Simulation summary

Task: estimate the DFT-PBEsol result for BaMnWSiO6 in F-43m.
Answer: volume 12.4 Å³ per atom

Task: estimate the Stillinger-Weber (force field) result for Cd2ZnS2Se in P3m1 (+0.75% biaxial strain in the (0001) plane).
Answer: volume 24.3 Å³ per atom

Q: What does DFT-PBEsol give for SrTi3O6 in P4/mmm?
A: The volume is 11.3 Å³ per atom.

Q: What does PET-OMat-S (machine-learned potential) give for RuNi2Ga in Fm-3m?
A: The volume is 12.5 Å³ per atom.

Q: What does DFT-r2SCAN give for LiOsO3 in R-3c (-3% biaxial strain in the (0001) plane)?
A: The volume is 9.5 Å³ per atom.

Task: estimate the SevenNet-0 (machine-learned potential) result for NbVO4 in I41md.
Answer: volume 11.7 Å³ per atom

Q: What does PET-OMat-S+D3(BJ) (machine-learned potential) give for α-Zr2N2S (-1.2% biaxial strain in the (11-20) plane)?
A: The volume is 14.1 Å³ per atom.
Experimentally, unstrained Zr2N2S (P-3m1) has a volume of 14.43 Å³/atom (diffraction).

Q: What does DFT-PBEsol give for C3Si2 in R3m (+0.5% biaxial strain in the (0001) plane)?
A: The volume is 9.8 Å³ per atom.

Task: estimate the DFT-r2SCAN result for PbGe2 in P3m1.
Answer: volume 28.4 Å³ per atom

Q: What does MACE-MPA-0 (machine-learned potential) give for Fe5Co in P-3m1 (-0.8% biaxial strain in the (0001) plane)?
A: The volume is 11.6 Å³ per atom.

Task: estimate the DFT-PBE result for Cd4Se3Te in P3m1 (-2.4% biaxial strain in the (0001) plane).
Answer: volume 30.5 Å³ per atom

Q: What does PW91 give for FePtNi in P3m1 (-2% biaxial strain in the (0001) plane)?
A: The volume is 12.8 Å³ per atom.

Q: What does MACE-MPA-0 (machine-learned potential) give for SrCaRu2O6 in I-42m?
A: The volume is 12.2 Å³ per atom.

Q: What does PET-MAD-S 1.6+D3(BJ) (machine-learned potential) give for Mo2S3Te in Imm2 (+0.8% uniaxial strain along [100])?
A: The volume is 20.0 Å³ per atom.

Q: What does Stillinger-Weber (force field) give for HgZn3S2Te2 in P3m1?
A: The volume is 25.1 Å³ per atom.

Task: estimate the DFT-PBE result for tetragonal indium monotelluride in I4/mcm (at 6 GPa).
Answer: volume 27.7 Å³ per atom
Experiment gives InTe (Fm-3m) at ambient pressure a volume of 29.22 Å³/atom (diffraction).

Q: What does PET-OMat-S (machine-learned potential) give for Pd2Ir2GeSi in P-6m2?
A: The volume is 14.5 Å³ per atom.

Q: What does MACE-MPA-0 (machine-learned potential) give for TaWN2 in Pmm2 (-0.75% biaxial strain in the (001) plane)?
A: The volume is 10.2 Å³ per atom.

Q: What does rev-vdW-DF2 give for P2Te in P4/nmm?
A: The volume is 21.8 Å³ per atom.

Task: estimate the DFT-PBE result for epsilon-FeSi-type nickel monosilicide (-1% uniaxial strain along [001]).
Answer: volume 11.5 Å³ per atom
As measured, unstrained NiSi (Pnma) has a volume of 12.09 Å³/atom (diffraction).

Q: What does DFT-PBEsol give for Ta2Se5 in Pmm2?
A: The volume is 25.5 Å³ per atom.

Task: estimate the DFT-r2SCAN result for Pb2SeTe in P4/mmm (at 1.5 GPa).
Answer: volume 31.4 Å³ per atom

Task: estimate the SevenNet-l3i5 (machine-learned potential) result for V4CrN5 in I4/m.
Answer: volume 8.8 Å³ per atom

Task: estimate the Stillinger-Weber (force field) result for Cd2Hg2S3Se in P3m1 (+2% biaxial strain in the (10-10) plane).
Answer: volume 26.3 Å³ per atom